DFT results

Within r2SCAN0, a neutral missing Se atom (site 3 of 5) in MgSSe5Zn5 (Cm, no. 8) (supercell size: 36 atoms) (remark: doubtful: the k-mesh, or the interpolation on it, may be too coarse) is found to have a theoretical max. energy gap near EF of 3.289 eV and a theoretical highest occupied to lowest unoccupied eigenvalue gap of 3.289 eV. Cu2ZnSnS4 (I-4) was studied in GGA-PBEsol (remark: doubtful: the result may have an error that comes from the set-up or the analysis), where its theoretical max. energy gap near EF equals 0.226 eV. Experimentally, ZnMoO4 (P2/c) has a band gap of 3.17 eV (powder, diffuse reflectance). Within GGA-PBEsol, zinc molybdate (ZnMoO4) (C2/m, no. 12) is found to have a theoretical max. energy gap near EF of 3.410 eV and a theoretical highest occupied to lowest unoccupied eigenvalue gap of 3.410 eV. Within LDA, AgC2Rb (P4/mmm, no. 123) is found to have a theoretical max. energy gap near EF of 2.505 eV and a theoretical highest occupied to lowest unoccupied eigenvalue gap of 2.505 eV. Within DD-r2SCANH, Ba substituting for K (9-fold site) in K3Ni2F7 (I4/mmm) (1 in 6) (remark: not the ground state) is found to have a theoretical max. energy gap near EF of 6.359 eV, a theoretical highest occupied to lowest unoccupied eigenvalue gap of 0.000 eV, a net spin magnetic moment per cell of 7 μB and a largest on-site spin moment of 1.751 μB. Within HSE, a Sn atom occupying a P lattice site in Al3CuP2Se2 (P-4m2, no. 115) (1 of 8 replaced) is found to have a theoretical max. energy gap near EF of 1.206 eV and a theoretical highest occupied to lowest unoccupied eigenvalue gap of 0.000 eV. BaIrO6Pt (P312, no. 149) was studied in HSE, where its theoretical max. energy gap near EF equals 1.089 eV, its theoretical highest occupied to lowest unoccupied eigenvalue gap equals 1.089 eV and its largest on-site spin moment equals 1.464 μB. As measured, undoped CaTiO3 (perovskite) has a band gap of 3.5 eV (approximate value). Within r²SCAN, a N atom occupying an O lattice site in calcium titanate (CaTiO3) (R-3, no. 148) (1 of 24 replaced) (remark: doubtful) is found to have a theoretical max. energy gap near EF of 2.147 eV. Within r²SCAN, Al25P27Te2 (R3m, no. 160) (dopants far apart) is found to have a theoretical max. energy gap near EF of 0.298 eV and a theoretical highest occupied to lowest unoccupied eigenvalue gap of 0.000 eV. Within HSE, a Co atom occupying a Fe lattice site in Al2FeLiO6 (C2/m, no. 12) (1 of 5 replaced) (remark: not the ground state) is found to have a theoretical max. energy gap near EF of 1.827 eV, a theoretical highest occupied to lowest unoccupied eigenvalue gap of 1.827 eV, a net spin magnetic moment per cell of 14 μB and a largest on-site spin moment of 2.845 μB. As measured, MoO3 (Pnma) has a band gap of 2.8 eV (powder, diffuse reflectance). MoO3-II (P21/m) was studied in rVV10, where its theoretical max. energy gap near EF equals 1.867 eV and its theoretical highest occupied to lowest unoccupied eigenvalue gap equals 1.867 eV. A neutral missing Ga atom in CaGaI3 (C2/m, no. 12) (supercell size: 30 atoms) was studied in AK13, where its theoretical max. energy gap near EF equals 3.830 eV and its theoretical highest occupied to lowest unoccupied eigenvalue gap equals 0.000 eV. Within GGA-PBEsol, a Ba atom occupying a Rb lattice site in Br4KPdRb (Pmmm, no. 47) (1 of 8 replaced) is found to have a theoretical max. energy gap near EF of 1.192 eV and a theoretical highest occupied to lowest unoccupied eigenvalue gap of 0.000 eV. Experimentally, undoped CuAlTe2 (chalcopyrite, I-42d) has a band gap of 2.06 eV (300 K). A Ni atom occupying a Cu lattice site in copper aluminum ditelluride (CuAlTe2) (I-42d, no. 122) (1 of 8 replaced) was studied in HSE (remark: doubtful), where its theoretical max. energy gap near EF equals 2.019 eV and its theoretical highest occupied to lowest unoccupied eigenvalue gap equals 2.019 eV. A Sb atom occupying an As lattice site in AlAsInP (I212121, no. 24) (1 of 10 replaced) was studied in HSE, where its theoretical max. energy gap near EF equals 1.880 eV and its theoretical highest occupied to lowest unoccupied eigenvalue gap equals 1.880 eV. In the lab, undoped ZnO (P63mc) shows a band gap of 3.2 eV (bulk). Within revM06, a neutral missing Zn atom in zinc oxide (ZnO) (Pbca, no. 61) (supercell size: 32 atoms) is found to have a theoretical max. energy gap near EF of 2.021 eV, a net spin magnetic moment per cell of 2 μB and a largest on-site spin moment of 0.631 μB. Rb substituting for Cs in Cs2PdCl4 (P4/mmm) (25% Rb) was studied in r2SCANh, where its theoretical max. energy gap near EF equals 2.938 eV and its theoretical highest occupied to lowest unoccupied eigenvalue gap equals 2.938 eV. Within HSE, a vanadium atom occupying a Sn lattice site in CdPSbSn (I212121, no. 24) (1 of 8 replaced) (remark: doubtful: the moment doesn't fit the electron count, so bands are partly filled on this k-mesh) is found to have a theoretical max. energy gap near EF of 0.488 eV, a theoretical highest occupied to lowest unoccupied eigenvalue gap of 0.000 eV, a net spin magnetic moment per cell of 1.25 μB and a largest on-site spin moment of 1.986 μB. Experimentally, OsSi2 (Cmce) has a band gap of 1.4 eV (orthorhombic). Within TASK, osmium disilicide (OsSi2) (Cmce, no. 64) is found to have a theoretical max. energy gap near EF of 1.568 eV and a theoretical highest occupied to lowest unoccupied eigenvalue gap of 1.568 eV. A Hf atom occupying a Te lattice site (6-fold site) in O9Te4 (R-3, no. 148) (1 of 16 replaced) was studied in TASK, where its theoretical max. energy gap near EF equals 2.962 eV and its theoretical highest occupied to lowest unoccupied eigenvalue gap equals 0.000 eV. Measurements on F3K3O3W (monoclinic, Cm) find a band gap of 4.3 eV (298 K, minimum energy of interband transitions). Within DD-r2SCANH, F3K3O3W (R3, no. 146) is found to have a theoretical max. energy gap near EF of 8.858 eV and a theoretical highest occupied to lowest unoccupied eigenvalue gap of 8.858 eV. Pb substituting for Ga (site 4 of 4) in Ga4BNP4 (R3m) (1 in 12) was studied in HSE, where its theoretical max. energy gap near EF equals 1.269 eV, its theoretical highest occupied to lowest unoccupied eigenvalue gap equals 0.188 eV, its net spin magnetic moment per cell equals 1 μB and its largest on-site spin moment equals 0.136 μB. Within HSE, a neutral As-on-Ga antisite (site 3 of 3) in In4Ga3PAs6 (P1) (28-atom cell) is found to have a theoretical max. energy gap near EF of 0.384 eV and a theoretical highest occupied to lowest unoccupied eigenvalue gap of 0.384 eV. Measurements on undoped SiO2 (amorphous, fused silica) find a band gap of 8.9 eV. A vanadium atom occupying a Si lattice site (site 1 of 2) in silica (SiO2) (C2/c, no. 15) (V doping level: 16.7%) was studied in HSE, where its theoretical max. energy gap near EF equals 2.993 eV, its theoretical highest occupied to lowest unoccupied eigenvalue gap equals 2.993 eV, its net spin magnetic moment per cell equals 1 μB and its largest on-site spin moment equals 0.787 μB. Within r2SCAN+rVV10, MgZn2S2Se (Cm) is found to have a theoretical max. energy gap near EF of 2.701 eV and a theoretical highest occupied to lowest unoccupied eigenvalue gap of 2.701 eV. Within HSE, a neutral missing B atom in BK3P2 (C2/c, no. 15) (supercell size: 24 atoms) is found to have a theoretical max. energy gap near EF of 0.868 eV, a theoretical highest occupied to lowest unoccupied eigenvalue gap of 0.868 eV, a net spin magnetic moment per cell of 1 μB and a largest on-site spin moment of 0.184 μB. A neutral Tl vacancy in Rb4TlF5 (I4) (40-atom cell) was studied in LDA, where its theoretical max. energy gap near EF equals 3.148 eV and its theoretical highest occupied to lowest unoccupied eigenvalue gap equals 0.250 eV. Within HSE, Br6GaRb (P1, no. 1) is found to have a theoretical max. energy gap near EF of 3.464 eV and a theoretical highest occupied to lowest unoccupied eigenvalue gap of 3.464 eV. Within r²SCAN, SrLaAgSe3 (C2/m) is found to have a theoretical max. energy gap near EF of 1.283 eV and a theoretical highest occupied to lowest unoccupied eigenvalue gap of 1.283 eV. Within HSE12, an In atom occupying an Al lattice site in yttrium orthoaluminate (YAlO3) (Pnma, no. 62) (In doping level: 12.5%) is found to have a theoretical max. energy gap near EF of 7.818 eV and a theoretical highest occupied to lowest unoccupied eigenvalue gap of 7.818 eV. Zn6Se5Te (Cm) was studied in LDA, where its theoretical max. energy gap near EF equals 0.753 eV and its theoretical highest occupied to lowest unoccupied eigenvalue gap equals 0.753 eV. CdS2Se2Zn3 (Amm2, no. 38) was studied in PBEsol+D3(BJ), where its theoretical max. energy gap near EF equals 1.336 eV and its theoretical highest occupied to lowest unoccupied eigenvalue gap equals 1.336 eV.